Computed values

With mBEEF, we obtain for scandium manganese carbide (ScMnC<sub>2</sub>) (No. 129) (remark: doubtful) an average volume per atom of 10.7 Å3/atom. With r²SCAN, we obtain for the Pu-Lu-Co compound Pu<sub>4</sub>LuCo<sub>3</sub> (No. 140) (remark: doubtful) an average volume per atom of 20.7 Å3/atom. With MACE-MPA-0 (machine-learned potential), we obtain for Ga<sub>2</sub>AlCu<sub>4</sub>BS<sub>8</sub> (No. 5) an average volume per atom of 17.7 Å3/atom. Calculations on Sn<sub>3</sub>CGe<sub>2</sub> (No. 115) (uniaxial [001] strain of +1.5%) with PBEsol yield an average volume per atom of 23.9 Å3/atom. Calculations on PbSiSb<sub>2</sub> (No. 156) with PBEsol yield an average volume per atom of 32.1 Å3/atom. With rVV10, we obtain for ordered PbCd<sub>0.5</sub>Zn<sub>0.5</sub>OS (No. 156) an average volume per atom of 21.2 Å3/atom. With TM, we obtain for ordered PbHgS<sub>0.5</sub>Te<sub>1.5</sub> (No. 156) an average volume per atom of 36.4 Å3/atom. With vdW-DF2, we obtain for carbon dioxide (No. 60) (at 1.5 gigapascals) an average volume per atom of 13.3 Å3/atom. Experimentally, CO2 (Pa-3) at ambient pressure has a volume of 14.82 Å³/atom (150 K, diffraction). Calculations on the Re-Pt compound RePt<sub>5</sub> (No. 189) with r²SCAN-L yield an average volume per atom of 15.5 Å3/atom. With r²SCAN, we obtain for ordered Mg<sub>0.5</sub>Zn<sub>0.25</sub>Hg<sub>0.25</sub>S<sub>0.25</sub>Se<sub>0.75</sub> (No. 6) (at 4 gigapascals) an average volume per atom of 23.7 Å3/atom. Calculations on TiMnFe2Ir2Al2 (P-4m2) (P-4m2 order with 100% unlike pairs) with PET-OMat-S (machine-learned potential) yield an average volume per atom of 13.0 Å3/atom. Calculations on CdZnCaSO<sub>6</sub> (No. 146) with LDA (remark: doubtful: the cells may differ in a second way, such as a distortion that only some of them made, so their differences needn't come from the stated change) yield an average volume per atom of 10.3 Å3/atom.